Calculated properties

With optB88-vdW, we obtain for trigonal SiBi$_4$Se$_7$ in P$\bar{3}$m1 a cell volume per atom of 29 Å^3/atom.
Calculations on YFe2Ge2 in I4/mmm with DFT (PBEsol) (remark: doubtful: it relaxed to a cell whose proportions differ from the given one's by over 8%) yield a cell volume per atom of 15 Å^3/atom.
Calculations on monoclinic BiAlAg$_2$O$_4$ in P2/m with DFT (r2SCAN) yield a cell volume per atom of 14 Å^3/atom.
Measurements on Sc2Si2O7 (C2/m) at ambient pressure find a volume of 11.47 Å³/atom (diffraction). Calculations on thortveitite (scandium disilicate) (under 7.5 GPa pressure) with rigid-ion Morse (force field) yield a cell volume per atom of 11 Å^3/atom.
With r²SCAN+D4, we obtain for C30H20 in P-1 (at 2 GPa) (remark: doubtful: the cell isn't fully relaxed) a cell volume per atom of 9 Å^3/atom.
With DFT (PBEsol), we obtain for tetragonal Ta$_3$As$_2$ in P4/m a cell volume per atom of 17 Å^3/atom.
Calculations on cubic Mg$_2$GeSe$_4$ in Fd$\bar{3}$m with hybrid DFT (HSE06) yield a cell volume per atom of 23 Å^3/atom.
Calculations on MgIn2SiN4 in I-42m (+0.8% biaxial strain in the (001) plane) with MACE-MPA-0+D3(BJ) (machine-learned potential) yield a cell volume per atom of 13 Å^3/atom.
Calculations on rhombohedral Ge$_7$S$_5$Se$_2$ in R$\bar{3}$m with DFT (r2SCAN) yield a cell volume per atom of 20 Å^3/atom.
As measured, unstrained MgSiO3 (R-3) has a volume of 8.75 Å³/atom (diffraction). Calculations on ilmenite-type magnesium metasilicate (-4.5% strain applied along the [1$\bar{1}$00] axis) with hybrid DFT (HSE06) yield a cell volume per atom of 9 Å^3/atom.
Calculations on rhombohedral Ga$_5$In$_2$PSb$_6$ in R3m with PET-OMAD-S (machine-learned potential) yield a cell volume per atom of 29 Å^3/atom.
With DFT (PBEsol), we obtain for tetragonal cesium tetrafluoromanganate(II) in I4/mmm a cell volume per atom of 19 Å^3/atom.
Calculations on trigonal GaIn$_5$N$_3$Sb$_3$ in P3m1 with DFT (PBEsol) yield a cell volume per atom of 21 Å^3/atom.
With DFT (PBEsol), we obtain for orthorhombic GePb$_3$ in Pmmn a cell volume per atom of 36 Å^3/atom.
As measured, Sn2S3 (Pnma) has a volume of 23.34 Å³/atom (diffraction). Calculations on Sn2S3 in R-3 with r²SCAN+rVV10 yield a cell volume per atom of 25 Å^3/atom.
With DFT (r2SCAN), we obtain for tetragonal Cr$_2$Mo$_3$ in P4/mmm (+1.2% strain applied along the [001] axis) a cell volume per atom of 14 Å^3/atom.
Calculations on triclinic Ga$_2$Al$_2$InSb$_5$ in P1 with PET-OMat-S (machine-learned potential) yield a cell volume per atom of 31 Å^3/atom.
With DFT (PBEsol), we obtain for monoclinic Bi$_5$AlHg$_2$ in Cm a cell volume per atom of 28 Å^3/atom.
Calculations on orthorhombic Ru$_5$Fe$_2$Si in Pbam with hybrid DFT (HSE06) (remark: not the ground state) yield a cell volume per atom of 13 Å^3/atom.
When CdO (Fm-3m) is measured, the volume is 12.95 Å³/atom (diffraction). Calculations on wurtzite cadmium oxide (initially wurtzite) with hybrid DFT (HSE06) yield a cell volume per atom of 17 Å^3/atom.
Calculations on trigonal CeCs$_2$I$_6$ in P$\bar{3}$m1 with hybrid DFT (HSE06) yield a cell volume per atom of 49 Å^3/atom.
Calculations on orthorhombic Cu$_2$CaO$_3$ in Pmmn (+1.5% strain applied along the [100] axis) with hybrid DFT (HSE06) yield a cell volume per atom of 12 Å^3/atom.
Calculations on orthorhombic Ga$_5$In$_3$Sb$_5$As$_3$ in Pmm2 with vdW-DF2 yield a cell volume per atom of 33 Å^3/atom.
Calculations on tetragonal Zn$_2$Na$_2$AsP in P$\bar{4}$m2 with TPSS yield a cell volume per atom of 20 Å^3/atom.
Calculations on hexagonal PbZr$_2$P in P6$_3$/mmc (biaxially strained by -1.5% in the (10$\bar{1}$0) plane) with DFT (r2SCAN) yield a cell volume per atom of 22 Å^3/atom.
With DFT (PBEsol), we obtain for monoclinic Ni$_2$Pd$_2$W in C2/m a cell volume per atom of 13 Å^3/atom.
Calculations on tetragonal Al$_6$Ni$_4$CoIr in I4mm with DFT (PBEsol) yield a cell volume per atom of 12 Å^3/atom.
In the lab, Al2SiO5 (P-1) shows a volume of 9.17 Å³/atom (diffraction). Calculations on orthorhombic Al$_2$SiO$_5$ in Cmcm with DFT (LDA) yield a cell volume per atom of 9 Å^3/atom.
With DFT (PBEsol), we obtain for tetragonal SnGa$_3$Co$_4$ in P4/mmm (+0.75% strain applied along the [100] axis) a cell volume per atom of 12 Å^3/atom.
Calculations on tetragonal SnMgCs$_2$S$_4$ in I$\bar{4}$2m with DFT (r2SCAN) yield a cell volume per atom of 30 Å^3/atom.
With optB88-vdW, we obtain for tetragonal MoCrN$_2$ in P4/mmm a cell volume per atom of 10 Å^3/atom.
Experimentally, LuOBr (P4/nmm) has a volume of 19.73 Å³/atom (293 K, diffraction). Calculations on orthorhombic lutetium oxybromide in Pmmn with r²SCAN+D3(BJ) yield a cell volume per atom of 23 Å^3/atom.